First-principles data

Q: What does SCAN give for lanthanum bismuth aluminum oxide (LaBiAl2O6) [P4/mmm, tetragonal]?
A: The theoretical electronic band gap is 3.43 eV.

Q: What does DFT (PBE) give for Cd3Zn2S5 [R3m] (-1% uniaxial strain along [11-20])?
A: The theoretical electronic band gap is 1.15 eV.

Q: What does B3LYP give for barium titanium tin oxide (Ba2TiSnO6) [P4/mmm, tetragonal] ((110) biaxial strain, ε = +3%)?
A: The theoretical electronic band gap is 3.77 eV.

Q: What does HSE06 hybrid DFT give for barium titanium manganese oxide (Ba2TiMnO6) [Fm-3m, cubic] (remark: not the ground state)?
A: The theoretical electronic band gap is 2.15 eV.

Q: What does DFT (PBEsol) give for In3Ga3As4Sb2 [P3m1, trigonal]?
A: The theoretical electronic band gap is 0.00 eV.

Q: What does DFT (PBE) give for ordered ZnS0.5Se0.5 [P3m1, trigonal] (+4.5% [11-20] uniaxial strain)?
A: The theoretical electronic band gap is 1.25 eV.

Q: What does r2SCAN meta-GGA give for HfZrO4 [P-4m2] (+3% uniaxial strain along [001])?
A: The theoretical electronic band gap is 4.89 eV.

Task: estimate the GW (G0W0 from PBE) result for magnesium selenide [F-43m, cubic] (keeping the MgS lattice).
Answer: theoretical electronic band gap 4.69 eV
In the lab, unstrained MgSe (zinc blende, F-43m) shows a band gap of 4.05 eV (300 K).

Q: What does HSE06@PBE give for yttrium oxychloride [P4/nmm, tetragonal]?
A: The theoretical electronic band gap is 6.44 eV.

Q: What does r2SCAN meta-GGA give for α-silicon nitride [P31c, trigonal]?
A: The theoretical electronic band gap is 5.27 eV.
Experimentally, it has an optical gap of 5.6 eV (powder, diffuse reflectance edge).

Q: What does HSE06@PBE give for zinc telluride [P6_3mc, hexagonal]?
A: The theoretical electronic band gap is 1.93 eV.
In the lab, ZnTe (cubic, F-43m) shows a band gap of 2.26 eV (300 K).

Task: estimate the DFT (PBE) result for aluminum trifluoride [Pm-3m, cubic].
Answer: theoretical electronic band gap 7.51 eV
As measured, AlF3 (R-3c) has a band gap of 11.0 eV (approximate value).

Task: estimate the r2SCAN meta-GGA result for aluminum oxide (Al3O4) [Imma, orthorhombic] (at p = 1.5 GPa).
Answer: theoretical electronic band gap 0.00 eV

Task: estimate the HSE06@PBE result for Ba3Mg2ZnB3O9F3 [R3, rhombohedral].
Answer: theoretical electronic band gap 5.67 eV

Task: estimate the DFT (PBE) result for h-BN [P63/mmc] (+2.25% shear strain between [11-20] and [1-100]).
Answer: theoretical electronic band gap 3.46 eV
In the lab, unstrained BN (hexagonal, P63/mmc) shows a band gap of 6.4 eV (approximate).

Q: What does HSE06@PBE give for SnGeSeTe [Pmn2_1, orthorhombic] (+2% [001] uniaxial strain)?
A: The theoretical electronic band gap is 0.67 eV.

Q: What does r2SCAN meta-GGA give for W3Ge2Si4 [Cm] (+1.5% biaxial strain in the (001) plane)?
A: The theoretical electronic band gap is 0.00 eV.

Task: estimate the LAK result for cadmium tin zinc oxide (CdSn2Zn3O6) [Pmm2, orthorhombic].
Answer: theoretical electronic band gap 0.62 eV

Task: estimate the GW (G0W0 from PBE) result for CdI2-type magnesium iodide ((0001) biaxial strain, ε = -0.8%).
Answer: theoretical electronic band gap 5.23 eV

Task: estimate the DFT (PBE) result for Co2NiIn [I4/mmm].
Answer: theoretical electronic band gap 0.00 eV

Q: What does DFT (PBEsol) give for strontium hafnium tin oxide (Sr2HfSnO6) [P4/m, tetragonal] ((001) biaxial strain, ε = +2%)?
A: The theoretical electronic band gap is 3.23 eV.

Task: estimate the PBE0 result for Ge2N2O [Cmc2_1, orthorhombic] ((001) biaxial strain, ε = +1.5%).
Answer: theoretical electronic band gap 4.53 eV

Q: What does GW (G0W0 from LDA) give for fluorite cadmium(II) fluoride ((111) biaxial strain, ε = +2.4%)?
A: The theoretical electronic band gap is 5.55 eV.
When unstrained CdF2 (Fm-3m) is measured, the band gap is 8.0 eV (approximate).

Q: What does DFT-LDA give for HfLu [P-6m2]?
A: The theoretical electronic band gap is 0.00 eV.